Simulation summary

At the GGA-PBEsol level, PdAuSn$_{2}$ [No. 164] shows a DOS near E$_{F}$ (about ±0.2 eV) of 0.337 states/eV per atom and a Fermi velocity averaged over the Fermi surface of 9.896 10⁵ m/s. According to GGA-PBEsol, the (10-10) face of wurtzite GaN [No. 186] (film thickness 5.5 Å) has an electron affinity of 3.86 eV. In experiments on it, the electron affinity is 4.06 eV ((10-10) face, scanning tunnelling spectroscopy in vacuum). At the r2SCAN meta-GGA level, the V$_{Nb}$ (q = 0) defect in KNbO$_{3}$ [No. 38] (30-atom host supercell, chemical potentials taken from the elemental phases) shows a formation energy E$_{f}$ of 14.24 eV. At the revPBE level, the Te$_{Se}$ (q = 0) defect (3-fold site) in a sheet of ScSb$_{3}$Se$_{2}$Te$_{4}$ (calculated in a cell of 20 atoms) (remark: doubtful) shows an electron affinity of 3.79 eV. At the GGA-PBEsol level, the (001) face of TaP$_{4}$ [No. 15] (film thickness 5.5 Å) shows a WF of 4.91 eV. At the GGA-PBEsol level, a (10-10)-cut slab of TiReSi (film thickness ~8 Å, plane indexed on the ordered lattice, Mo replacing the outermost Re atoms) shows an average nearest-neighbor distance ⟨d$_{NN}$⟩ of 2.479 angstrom, a z$_{max}$ − z$_{min}$ of the atomic positions of 6.153 angstrom and a minimum distance d$_{min}$ from a substitution site to any atom in the rest of the slab of 2.439 angstrom. According to PET-MAD-S 1.6 (machine-learned potential), the Bi$_{Sn}$ defect (next to 3 Ge and 1 Sn) in Sn$_{3}$Ge$_{2}$Si [No. 156] (1 of 12 replaced) has a substitution energy of 0.62 eV. According to GGA-PBE, O substituting for N in WN [P63mc] (1 in 18) has a DOS near E$_{F}$ (about ±0.4 eV) of 0.649 states/eV per atom. According to rev-vdW-DF2, a 2D form of GeSb$_{2}$Te$_{4}$ [No. 160] (2 ML) (remark: doubtful) has a WF of 4.40 eV. According to GGA-PBEsol, the (100) face of SrPd$_{2}$As$_{2}$ [No. 129] (film thickness 8.8 Å) has a γ$_{surf}$ of 0.87 J/m^2. At the HSE06@PBE level, SnPbGe$_{2}$Se$_{4}$ [No. 6] shows a computed VBM–CBM gap of 1.12 eV. At the GGA-PBEsol level, a neutral Th-on-Al antisite in ThAl4C4 [I4/m] (27-atom cell, from the pure elements) shows a formation energy E$_{f}$ of 2.16 eV. At the GGA-PBEsol level, GaAlSe$_{3}$ [No. 8] shows a harmonic mean of the directional hole effective masses of 0.721 m₀. According to GFN1-xTB (tight binding), MoWS$_{2}$Se$_{2}$ [No. 156] has a computed largest energy gap near the Fermi level of 0.995 eV and a computed ε(lowest unoccupied) − ε(highest occupied) of 0.995 eV. Experiment gives MoWS2Se2 (alloy, P63/mmc) an optical gap of 1.74 eV (nanostructure, UV-Vis absorbance). At the DFT-LDA level, the (001) face of CuAuSn [No. 139] (film thickness 13.0 Å) shows a WF of 4.80 eV. At the HSE06@PBE level, the (11-20) face of ordered ZnSe$_{0.5}$Te$_{0.5}$ [No. 160] (film thickness 6.3 Å) shows a computed smallest valence-to-conduction band gap at the same k-point of 2.543 eV. When bulk ZnSe0.5Te0.5 (alloy, F-43m) is measured, the band gap is 2.12 eV. At the GGA-PBEsol level, the (100) face of Si$_{2}$CGe [No. 31] (film thickness 6.6 Å) shows an electron affinity of 4.47 eV. At the GGA-PBE level, Ge substituting for Al (next to 2 Al, 4 Cu and 4 Ru) in RuCuAl3 [I4mm] (1 in 15) (remark: doubtful) shows a DOS near E$_{F}$ (about ±0.4 eV) of 0.343 states/eV per atom. According to r2SCAN meta-GGA, the (0001) face of LiHg$_{3}$ [No. 194] (film thickness 7.2 Å) (remark: doubtful) has an average nearest-neighbor distance ⟨d$_{NN}$⟩ of 3.072 angstrom and a minimum atomic pair distance r$_{min}$ of 2.939 angstrom. At the vdW-DF-cx level, TiSnS4 [P2/m] shows a formation enthalpy of -1.02 eV atom⁻¹. At the GGA-PBE level, the (100) face of PtGe$_{2}$ [No. 58] (film thickness 14.6 Å) shows a WF of 4.74 eV. According to GGA-PBE, the (110) face of CeCuBi [No. 216] (film thickness 4.8 Å) has a WF of 3.62 eV. At the DFT-LDA level, Bi$_{2}$Se$_{2}$IBr [No. 31] shows a computed VBM–CBM gap of 1.32 eV. At the optB86b-vdW level, the Ga$_{As}$ (q = 0) defect (next to 4 Ga) in InGaAsP [No. 25] (24-atom host supercell, chemical potentials taken from the elemental phases) (remark: doubtful: it includes the strain energy of another functional's geometry) shows a formation energy E$_{f}$ of 1.93 eV.